When BaYSe2F (P4/mmm) (-2% biaxial strain in the (001) plane) is calculated with r2SCAN meta-GGA, the volume is 26.2 Å³/atom. We ran r2SCAN meta-GGA on alpha-O2Pb (#60) (uniaxially strained by -1% along [100]) and found that its volume is 13.7 Å³/atom. When unstrained O2Pb (Pbcn) is measured, the volume is 13.49 Å³/atom (diffraction). When Ag3InLa2 (#8) is calculated with SG4, the volume is 24.1 Å³/atom. We ran DFT (PBEsol) on GeMo2Si3 (#99) and found that its volume is 13.7 Å³/atom. When HfSc3Zn4 (#123) is calculated with r2SCAN meta-GGA, the volume is 18.2 Å³/atom. We ran DFT (PBEsol) on cubic N4Si3 and found that its volume is 8.3 Å³/atom. When N4Si3 (P63/m) is measured, the volume is 10.42 Å³/atom (diffraction). We ran SOGGA11 on AsIrTe (#198) and found that its volume is 19.6 Å³/atom. When NiOZr3 (#63) is calculated with r2SCAN meta-GGA, the volume is 16.0 Å³/atom.